DFT results

At the r2SCAN+rVV10 level, ordered AgTe0.5Se0.5 (Cm, #8) shows a magnetic moment of 0.00 μB per atom.

At the HSE06 level, monoclinic Li2CO3 shows a calculated band gap of 7.28 eV. Experiment gives it an optical gap of 7.5 eV (roughly, between 7.1 and 7.6 eV by the onset's assumed shape, at 295 K, by reflection electron energy loss spectroscopy).

According to r2SCAN, against HSE06's band edges, an aluminum-on-titanium substitution in ordered PbZr0.6Ti0.4O3 (Cm, #8) has a defect's donor level, below the conduction-band bottom of 3.35 eV, a defect's acceptor level, above the valence-band top of 0.51 eV, a defect's deepest level, from the nearer band edge of 0.51 eV, a peak of the defect's emission of 2.49 eV and a defect's classical barrier to capture of 1.54 eV.

According to r2SCAN, a (0 1 0)-oriented AlZnAsS surface (Pmn2_1, #31) has an ionization energy of 5.28 eV.

At the r2SCAN level, SnHf3N (Cmcm, #63) shows a volume of 17.6 Å³ per atom.

According to r2SCAN, a (10-12)-oriented CuYGe surface (P6_3/mmc, #194) has a work function of 3.36 eV.

At the r2SCAN level, MgY27B53 (P-6m2, #187) shows a density of 4.98 g/cm³, an energy above competing phases of 40 meV/atom, a cohesive energy of 6.03 eV/atom and a states at Fermi level of 0.33 per eV per atom.

According to HSE06+D3, skippenite (Bi2TeSe2) has a formation energy of -0.34 eV per atom. As measured, it has a formation enthalpy of -128 kJ/mol.